Computed values

GaInO3 (space group P63/mmc), on the lattice of ScInO3 by PBE => lowest zone-center optical phonon frequency (negative if imaginary) 74.18 cm⁻¹
FeCoPd2 (space group Fm-3m) by EAM (force field) => lowest zone-center optical phonon frequency (negative if imaginary) 163.5 cm⁻¹
CsHgAs₃O₆ (space group #146) by PBEsol => lowest zone-center optical phonon frequency (negative if imaginary) 43.70 cm⁻¹
Sr₅In₄Al (space group #123) by PBEsol => lowest zone-center optical phonon frequency (negative if imaginary) 40.55 cm⁻¹
HfCr₂ (space group #227) by PBE => lowest zone-center optical phonon frequency (negative if imaginary) 159.8 cm⁻¹
WMo (space group #67), -1% isotropic strain within the (010) plane by EAM (force field) => lowest zone-center optical phonon frequency (negative if imaginary) 104.2 cm⁻¹
wurtzite copper hydride, under biaxial strain of +2% in the (101̄0) plane, other dimensions fixed by PBE => lowest zone-center optical phonon frequency (negative if imaginary) 87.67 cm⁻¹
cristobalite-type BPO4 (space group I-4) by PBEsol => lowest zone-center optical phonon frequency (negative if imaginary) 222.9 cm⁻¹, orientationally averaged electronic relative permittivity εr,∞ 2.634, polarization-averaged long-wavelength refractive index 1.623, double refraction (ne − no) 0.007 [experimental value: electronic permittivity = 2.7 (tetragonal I-4, single crystal, in the basal plane, 300 K, FTIR reflectivity), refractive index = 1.597 (high-cristobalite type, at 589 nm, mean index), size of the birefringence = 0.0052 (at 1014 nm)]
LiBaH3 (space group Pm-3m) by SevenNet-0 (machine-learned potential) => lowest zone-center optical phonon frequency (negative if imaginary) 238.7 cm⁻¹
Cd₇Sn (space group #123) by MACE-MPA-0 (machine-learned potential) => lowest zone-center optical phonon frequency (negative if imaginary) 15.82 cm⁻¹
Zn₃SSe₂ (space group #156) by PBEsol => lowest zone-center optical phonon frequency (negative if imaginary) 48.45 cm⁻¹, orientationally averaged electronic relative permittivity εr,∞ 7.005, polarization-averaged long-wavelength refractive index 2.647
Co7Sn4 (space group P-6m2) by PET-OMat-S (machine-learned potential) => lowest zone-center optical phonon frequency (negative if imaginary) -44.90 cm⁻¹
LiBiCl₆ (space group #148), uniaxial [0001] strain of -1% by PET-OMat-S (machine-learned potential) => lowest zone-center optical phonon frequency (negative if imaginary) 26.56 cm⁻¹
Pb₃SnTi₂O₉ (space group #8) by r²SCAN => lowest zone-center optical phonon frequency (negative if imaginary) -33.59 cm⁻¹
Zn4SSeTe2 (space group P3m1) by MACE-MPA-0 (machine-learned potential) => lowest zone-center optical phonon frequency (negative if imaginary) 31.13 cm⁻¹
CaGaSiH (space group #156) by r²SCAN => lowest zone-center optical phonon frequency (negative if imaginary) 153.7 cm⁻¹
1T-titanium disulfide (space group #164) by r2SCAN+rVV10 => lowest zone-center optical phonon frequency (negative if imaginary) 147.8 cm⁻¹
Hg₂Cd₂S₃Se (space group #156) by Stillinger-Weber (force field) => lowest zone-center optical phonon frequency (negative if imaginary) 42.43 cm⁻¹
CdZn3S3Se (space group Cm), +1.6% biaxial strain in the (001) plane, other dimensions held by PBE => lowest zone-center optical phonon frequency (negative if imaginary) 54.59 cm⁻¹, orientationally averaged electronic relative permittivity εr,∞ 6.315, polarization-averaged long-wavelength refractive index 2.513
GeYSbS₄ (space group #119) by PET-MAD-S 1.6 (machine-learned potential) => lowest zone-center optical phonon frequency (negative if imaginary) -196.8 cm⁻¹
InGa₄AlN₆ (space group #156) by GFN1-xTB (tight binding) => lowest zone-center optical phonon frequency (negative if imaginary) 45.05 cm⁻¹
AlYO₃ (space group #156), P = 6 GPa by revPBE => lowest zone-center optical phonon frequency (negative if imaginary) 139.2 cm⁻¹
cubic perovskite potassium nickel trifluoride, +1.5% isotropic strain within the (001) plane by PBEsol+U (remark: not the ground state) => lowest zone-center optical phonon frequency (negative if imaginary) 122.3 cm⁻¹
Na₂BiPO₆ (space group #148) by MACE-MPA-0 (machine-learned potential) => lowest zone-center optical phonon frequency (negative if imaginary) 67.45 cm⁻¹